{"compound": "Ti3Cr2C2N3", "space_group": "I4mm", "system": "pressurized to 8 GPa", "method": "r2SCAN", "remark": "doubtful", "average volume per atom [A^3/atom]": 9.2}
{"compound": "RuCo2Ni", "space_group": "Cm", "system": "+3% isotropic strain within the (010) plane", "method": "PET-OMat-S (machine-learned potential)", "average volume per atom [A^3/atom]": 12.1}
{"compound": "InAl3AsSb3", "space_group": "P3m1", "method": "PET-OMat-S (machine-learned potential)", "average volume per atom [A^3/atom]": 30.1}
{"compound": "Ir3Al", "space_group": "I4/mcm", "system": "+1% isotropic strain within the (001) plane", "method": "SG4", "average volume per atom [A^3/atom]": 14.0}
{"compound": "TiPtTe4", "space_group": "P2/m", "system": "pressurized to 4 GPa", "method": "rev-vdW-DF2", "average volume per atom [A^3/atom]": 24.7}
{"compound": "SnPb4S2Te3", "space_group": "I4mm", "system": "-0.8% isotropic strain within the (001) plane", "method": "PBEsol", "average volume per atom [A^3/atom]": 29.6}
{"compound": "C13H6S12", "space_group": "P-1", "system": "at 0.5 GPa", "method": "r²SCAN+D4", "average volume per atom [A^3/atom]": 14.6, "experiment": "C13H6S12 (P-1) at ambient pressure: volume = 15.35 Å³/atom (150 K, diffraction)"}
{"compound": "SnGePb6", "space_group": "Pmm2", "method": "PBEsol", "average volume per atom [A^3/atom]": 37.9}
{"compound": "ZrSn2Te6", "space_group": "P-31c", "method": "r²SCAN+D3(BJ)", "average volume per atom [A^3/atom]": 32.0}
{"compound": "Kr (krypton)", "space_group": "Fm-3m", "method": "rVV10", "average volume per atom [A^3/atom]": 42.3}
{"compound": "HfCdGa2", "space_group": "P4/mmm", "method": "r2SCAN", "average volume per atom [A^3/atom]": 17.9}
{"compound": "B1 rubidium fluoride", "system": "uniaxially strained by -1% along [110]", "method": "PBEsol", "average volume per atom [A^3/atom]": 21.9, "experiment": "unstrained RbF (Fm-3m): volume = 22.43 Å³/atom (diffraction)"}
{"compound": "Th2NAsO", "space_group": "P3m1", "method": "r²SCAN+rVV10", "average volume per atom [A^3/atom]": 19.8}
{"compound": "SbGaS2Se", "space_group": "Cm", "method": "LDA", "remark": "doubtful: it relaxed to a cell whose proportions differ from the given one's by over 8%", "average volume per atom [A^3/atom]": 26.1}
{"compound": "SnMg2S3", "space_group": "P3m1", "method": "HSE06", "average volume per atom [A^3/atom]": 25.8}
{"compound": "Sc2Te3", "space_group": "Fddd", "method": "vdW-DF3-opt2", "average volume per atom [A^3/atom]": 29.1, "experiment": "volume = 29.41 Å³/atom (298 K, diffraction)"}
{"compound": "Ti2W5", "space_group": "C2/m", "system": "-1.6% uniaxial strain along [010]", "method": "PBEsol", "average volume per atom [A^3/atom]": 15.6}
{"compound": "CoNiCu3", "space_group": "Fmm2", "system": "Fmm2 ordering", "method": "r2SCAN", "average volume per atom [A^3/atom]": 11.1}
{"compound": "Zr2TiMoSi4", "space_group": "Pm", "method": "MACE-MPA-0 (machine-learned potential)", "average volume per atom [A^3/atom]": 16.1}
{"compound": "Mg10N4SeS3", "space_group": "P1", "method": "PBEsol", "average volume per atom [A^3/atom]": 15.1}
{"compound": "KNaZn3O4", "space_group": "Cm", "system": "+0.75% isotropic strain within the (001) plane", "method": "PBEsol", "average volume per atom [A^3/atom]": 13.5}
{"compound": "CaTcF6", "space_group": "R-3", "system": "-3% isotropic strain within the (0001) plane", "method": "PET-MAD-S 1.6 (machine-learned potential)", "remark": "doubtful: the cell's symmetry or starting geometry may have kept it from a lower structure", "average volume per atom [A^3/atom]": 18.0}
{"compound": "tetragonal CHN", "system": "pressurized to 0.5 GPa", "method": "LDA", "average volume per atom [A^3/atom]": 10.2}
{"compound": "LiCoC4O4", "space_group": "I-4m2", "method": "r2SCAN", "average volume per atom [A^3/atom]": 13.2}